{"compound": "InB2As3", "space_group": "P-6m2", "method": "optB88-vdW", "cell volume per atom [Å3/atom]": 19.8}
{"compound": "WGeSi", "space_group": "Amm2, No. 38", "system": "-1% [010] uniaxial strain", "method": "r²SCAN", "cell volume per atom [Å3/atom]": 14.1}
{"compound": "LiCdB2", "space_group": "P-6m2", "system": "at 6 GPa", "method": "RPBE+D3", "cell volume per atom [Å3/atom]": 11.6}
{"compound": "Al5BN6", "space_group": "R3, No. 146", "method": "r2SCAN+rVV10", "cell volume per atom [Å3/atom]": 9.5}
{"compound": "ZrGeO4", "space_group": "P2_1/c, No. 14", "method": "rigid-ion Morse (force field)", "cell volume per atom [Å3/atom]": 11.0, "lab value": "ZrGeO4 (I41/a): volume = 10.41 Å³/atom (diffraction)"}
{"compound": "Sc7InN8", "space_group": "R-3m, No. 166", "method": "PET-OMat-S (machine-learned potential)", "cell volume per atom [Å3/atom]": 11.7}
{"compound": "Li5PS4Cl2", "space_group": "Amm2", "system": "+0.75% uniaxial strain along [010]", "method": "PET-MAD-S 1.6+D3(BJ) (machine-learned potential)", "cell volume per atom [Å3/atom]": 18.0}
{"compound": "Ni3Fe", "space_group": "R-3m", "system": "-2% biaxial strain in the (0001) plane", "method": "EAM (force field)", "cell volume per atom [Å3/atom]": 10.7, "lab value": "unstrained Ni3Fe (Pm-3m): volume = 11.14 Å³/atom (diffraction)"}
{"compound": "rock-salt BP", "method": "PET-OMAD-S (machine-learned potential)", "cell volume per atom [Å3/atom]": 9.8, "lab value": "BP (F-43m): volume = 11.77 Å³/atom (diffraction)"}
{"compound": "HfVTiO6", "space_group": "P3m1, No. 156", "system": "at 5 GPa", "method": "CHGNet 0.3.0 (machine-learned potential)", "cell volume per atom [Å3/atom]": 9.7}
{"compound": "MnPt2CoB2", "space_group": "Cm", "method": "SevenNet-l3i5 (machine-learned potential)", "cell volume per atom [Å3/atom]": 11.0}
{"compound": "TiN", "system": "(001) plane strained biaxially by +0.75%", "method": "GFN1-xTB (tight binding)", "cell volume per atom [Å3/atom]": 9.3, "lab value": "unstrained TiN (Fm-3m): volume = 9.51 Å³/atom (diffraction)"}
{"compound": "Ga4AlAsPSb3", "space_group": "Cm", "method": "PET-MAD-S 1.6+D3(BJ) (machine-learned potential)", "cell volume per atom [Å3/atom]": 25.4}
{"compound": "hexagonal close-packed Al", "system": "(0001) plane strained biaxially by -2.4%", "method": "SevenNet-l3i5 (machine-learned potential)", "cell volume per atom [Å3/atom]": 16.2, "lab value": "unstrained Al (Fm-3m): volume = 16.60 Å³/atom (diffraction)"}
{"compound": "InGaAl2SbAs3", "space_group": "Pm, No. 6", "system": "at 1 GPa", "method": "LDA", "cell volume per atom [Å3/atom]": 24.6}
{"compound": "Ag3Bi", "space_group": "P-6m2", "method": "PET-OMAD-S (machine-learned potential)", "cell volume per atom [Å3/atom]": 20.4}
{"compound": "B20 MnSi", "system": "(001) plane strained biaxially by -0.8%", "method": "MACE-MPA-0 (machine-learned potential)", "cell volume per atom [Å3/atom]": 11.6, "lab value": "unstrained MnSi (P213): volume = 11.82 Å³/atom (diffraction)"}
{"compound": "Co4Ni3Cu", "space_group": "Pmmm, No. 47", "system": "at 4 GPa", "method": "EAM (force field)", "cell volume per atom [Å3/atom]": 10.9}
{"compound": "ZrTa2Nb3N6", "space_group": "C2/m, No. 12", "system": "at 8 GPa", "method": "GGA-PBEsol", "cell volume per atom [Å3/atom]": 10.5}
{"compound": "GaAl2As3", "space_group": "P3m1, No. 156", "method": "GFN1-xTB (tight binding)", "cell volume per atom [Å3/atom]": 22.4}
{"compound": "Ga2AlN3", "space_group": "Cm, No. 8", "system": "(100) plane strained biaxially by -4.5%", "method": "PET-OMAD-S (machine-learned potential)", "cell volume per atom [Å3/atom]": 10.5}
{"compound": "ZrTi4N5", "space_group": "I4/m", "system": "+1% biaxial strain in the (001) plane", "method": "GGA-PBEsol", "cell volume per atom [Å3/atom]": 10.0}
{"compound": "BaCaNb2O6", "space_group": "P4/mmm, No. 123", "system": "(110) plane strained biaxially by +0.75%", "method": "PET-OMat-S (machine-learned potential)", "cell volume per atom [Å3/atom]": 13.9}
{"compound": "GeSnO4", "space_group": "Cmmm, No. 65", "system": "+1.5% [010] uniaxial strain", "method": "GGA-PBEsol", "cell volume per atom [Å3/atom]": 10.9}
{"compound": "NaNbO2", "space_group": "P3m1, No. 156", "method": "GGA-PBE", "cell volume per atom [Å3/atom]": 11.6, "lab value": "NaNbO2 (P63/mmc): volume = 11.01 Å³/atom (diffraction)"}
{"compound": "Sn2CSi5", "space_group": "Cmm2, No. 35", "method": "PBE+D3", "cell volume per atom [Å3/atom]": 20.7}
{"compound": "SrBaZr2O6", "space_group": "P4/mmm, No. 123", "method": "WC", "cell volume per atom [Å3/atom]": 14.4}
{"compound": "Pb3ZrSn2O9", "space_group": "Cmmm, No. 65", "method": "r²SCAN", "cell volume per atom [Å3/atom]": 13.9}
{"compound": "NiAs-type TiSb", "system": "P63/mmc starting geometry", "method": "GGA-PBE", "cell volume per atom [Å3/atom]": 22.1, "lab value": "volume = 22.91 Å³/atom (diffraction)"}
{"compound": "K2NaCl3", "space_group": "I4/mmm, No. 139", "system": "(001) plane strained biaxially by -3%", "method": "PBE+D3(BJ)", "cell volume per atom [Å3/atom]": 26.5}
{"compound": "BaZrTe3", "space_group": "P6_3/mmc, No. 194", "method": "GGA-PBE", "cell volume per atom [Å3/atom]": 35.0}
{"compound": "TaWMo2N4", "space_group": "Pmm2, No. 25", "method": "r²SCAN", "cell volume per atom [Å3/atom]": 10.3}